In experiments on SBr (Aea2), the volume is 30.02 Å³/atom (diffraction). With PET-OMat-S+D3(BJ) (machine-learned potential), we obtain for SBr [Aea2] (remark: doubtful: it relaxed to a cell whose proportions differ from the given one's by over 8%) a volume of 28.5 Å³ per atom.

Calculations on CdZn4Te5 [P3m1] (-1% biaxial strain in the (0001) plane) with bond-order (force field) yield a volume of 28.3 Å³ per atom.

Calculations on LaAs2O4Br [P4/mmm] with CAM-B3LYP yield a volume of 15.8 Å³ per atom.

Calculations on W2CoRh [Pmm2] with BEEF-vdW yield a volume of 14.2 Å³ per atom.

Calculations on TiMo5CuAg [Pmm2] with r2SCAN meta-GGA yield a volume of 15.3 Å³ per atom.

In the lab, unstrained InN (P63mc) shows a volume of 15.39 Å³/atom (diffraction). Calculations on InN (indium nitride) [F-43m] ((001) in-plane biaxial strain of -1.6%) with r2SCAN meta-GGA yield a volume of 15.5 Å³ per atom.

Calculations on LaZnAl2Si [Fmm2] with HISS yield a volume of 19.3 Å³ per atom.

With DFT-LDA, we obtain for Ta2VN3 [P6_3/mmc] a volume of 9.7 Å³ per atom.

Calculations on Sb3Se2 [R-3m] with r2SCAN meta-GGA yield a volume of 28.4 Å³ per atom.

Calculations on ordered Mg2Sn0.5Ge0.5 [P4/mmm] with DFT (PBEsol) yield a volume of 23.4 Å³ per atom.

In experiments on ZrSiSe (P4/nmm), the volume is 18.30 Å³/atom (diffraction). With DFT (PBEsol), we obtain for ZrSiSe (zirconium silicon selenide) [P4/nmm] a volume of 18.1 Å³ per atom.

Calculations on Mg2Zn3Al [R-3m] ((0001) in-plane biaxial strain of -1.6%) with HSE06 hybrid DFT yield a volume of 17.0 Å³ per atom.

With DFT (PBEsol), we obtain for YSc2InN4 [Pmmm] (+2.25% biaxial strain in the (010) plane) a volume of 12.7 Å³ per atom.

Calculations on W2Re2TeSSe6 [Pm] with rev-vdW-DF2 yield a volume of 21.2 Å³ per atom.

Experiment gives KNbS2 (P63/mmc) a volume of 19.65 Å³/atom (diffraction). With DFT (PBEsol), we obtain for KNbS2 [P6_3/mmc] a volume of 19.5 Å³ per atom.

Experiment gives CrTe (P63/mmc) a volume of 21.31 Å³/atom (diffraction). With r2SCAN meta-GGA, we obtain for NiAs-type chromium monotelluride a volume of 23.7 Å³ per atom.

With DFT (PBEsol), we obtain for Sr4PdPt3As4 [C2] a volume of 22.7 Å³ per atom.

With DFT (PBEsol), we obtain for MoW2N6 [C222] a volume of 20.7 Å³ per atom.

Calculations on NaSr2InI2Br4 [P1] (P = 0.5 GPa) with MACE-MPA-0 (machine-learned potential) yield a volume of 39.6 Å³ per atom.

Calculations on Ge3Si11 [R3m] (+0.8% uniaxial strain parallel to [1-100]) with PET-OMat-S (machine-learned potential) yield a volume of 21.1 Å³ per atom.

Calculations on SrPtP [P63/mmc] with PET-OMAD-S (machine-learned potential) yield a volume of 21.4 Å³ per atom.

Calculations on LiBiOSe [P4/nmm] ((001) in-plane biaxial strain of -1.5%) with r²SCAN+D3(BJ) yield a volume of 17.1 Å³ per atom.

With EAM (force field), we obtain for AuAg [Pmmn] a volume of 16.9 Å³ per atom.

Calculations on SnPb3Ge8 [Cm] with r2SCAN meta-GGA yield a volume of 28.0 Å³ per atom.

With r2SCAN meta-GGA, we obtain for MgZn2O3 [Immm] a volume of 9.6 Å³ per atom.

Calculations on Mg2AgZnHg2 [C2/m] with PET-MAD-S 1.6 (machine-learned potential) yield a volume of 19.8 Å³ per atom.

Calculations on CdGaAsS [R3m] with PET-MAD-S 1.6 (machine-learned potential) yield a volume of 24.0 Å³ per atom.

Calculations on Cd2HgS3 [P63mc] with DFT-LDA yield a volume of 24.5 Å³ per atom.

In the lab, unstrained MnPd (Pm-3m) shows a volume of 15.63 Å³/atom (diffraction). With DFT (PBEsol), we obtain for CsCl-type MnPd ((001) in-plane biaxial strain of +2.4%) (remark: not the ground state) a volume of 14.5 Å³ per atom.

With r²SCAN+D4, we obtain for BeZn2Te3 [P3m1] (P = 1 GPa) a volume of 25.8 Å³ per atom.

With PET-OMat-S (machine-learned potential), we obtain for NbAl3 (niobium trialuminide) [P6_3/mmc] a volume of 16.1 Å³ per atom.

With optPBE-vdW, we obtain for CuGeTe [Pmn21] a volume of 22.2 Å³ per atom.